Q: What does r2SCAN give for a (10-12)-oriented surface of hexagonal Sc2Al in P63/mmc?
A: The work function is 3.64 eV.

Task: estimate the r2SCANh result for tetragonal MgBe7Cd8Sn16P32 in P-4.
Answer: energy of formation -0.23 eV per atom

Task: estimate the r2SCAN result for triclinic PdV2O6 in P-1.
Answer: volume 11.5 Å³ per atom

Task: estimate the r2SCAN result for a (20-21)-oriented surface of hexagonal ScTaN2 in P63/mmc.
Answer: surface energy 2.51 J/m²

Q: What does r2SCAN+rVV10 give for trigonal BiSiTe3 in P-31m?
A: The energy of formation is -0.22 eV per atom.

Task: estimate the r2SCAN result for rhombohedral ordered In0.5Ga0.5O in R32.
Answer: theoretical band gap 1.15 eV

Q: What does r2SCAN give for triclinic Sr32ZrV7N32 in P1?
A: The volume is 18.8 Å³ per atom.

Q: What does a hybrid's calculation of manganese's light (HSE06 ΔSCF on r2SCAN+U's structure, scaled to measurement) give for orthorhombic CaSnO3?
A: The energy of Mn²⁺'s emission is 2.042 eV.

Task: estimate the r2SCAN result for B2 NdZn.
Answer: volume 24.7 Å³ per atom
In experiments on NdZn (Pm-3m), the volume is 24.45 Å³/atom (diffraction).

Q: What does GW (G₀W₀@r2SCAN) give for tetragonal Tl2MgSnSe4 in I-42m (start: r²SCAN)?
A: The theoretical band gap is 1.57 eV.

Q: What does r2SCAN+rVV10 give for tetragonal ordered Mg0.5Zn0.5Se in P-4m2?
A: The density is 4.25 g/cm³, the energy above competing phases is 30 meV/atom and the cohesive energy is 3.35 eV/atom.

Task: estimate the revTPSS result for orthorhombic La2Ni3Zn in Fmmm.
Answer: density 7.43 g/cm³ and states at Fermi level 0.78 per eV per atom

Task: estimate the r2SCAN+rVV10 result for 1T-PdTe2.
Answer: barrier to sliding 14.56 meV/Å² and barrier to sliding, at the harder gap if there are two 14.56 meV/Å²

Task: estimate the r2SCAN result for monoclinic Ho3ONSe2 in C2/m.
Answer: density 7.98 g/cm³ and energy above competing phases 2 meV/atom

Q: What does r2SCAN give for monoclinic Ba2CoO4 in P21/c?
A: The bulk modulus is 64 GPa.

Task: estimate the r2SCAN result for hexagonal TiCrC2 in P63/mmc.
Answer: volume 9.1 Å³ per atom

Task: estimate the r2SCAN result for a neutral vacancy on the oxygen sublattice in triclinic Gd2Si2O7 in P-1.
Answer: change of the net moment by a vacancy 0.00 μB

Task: estimate the r2SCAN result for interstitial bromine in rhombohedral ordered Hf0.5Zr0.5N in R-3m.
Answer: change of the cell's net moment with one Br atom added 0.00 μB

Task: estimate the r2SCAN result for the (100) surface of Ti4TaIr in P4/mmm.
Answer: work function 3.34 eV

Task: estimate the r2SCAN+rVV10 result for Rb3PS4 in Pnma.
Answer: density 2.97 g/cm³, energy above competing phases -83 meV/atom and cohesive energy 3.50 eV/atom

Q: What does r2SCAN give for YFeGa in Imma?
A: The density is 6.55 g/cm³, the energy above competing phases is 175 meV/atom, the cohesive energy is 4.21 eV/atom and the states at Fermi level is 0.58 per eV per atom.

Task: estimate the r2SCAN result for Fe6CoGe in I4/mmm.
Answer: theoretical band gap 0.00 eV

Task: estimate the r2SCAN+rVV10 result for orthorhombic Y3CrC3 in Cmcm.
Answer: bulk modulus 127 GPa

Q: What does r2SCAN give for a (101)-oriented surface of tetragonal HoPd5Si in P4/mmm?
A: The work function is 4.31 eV.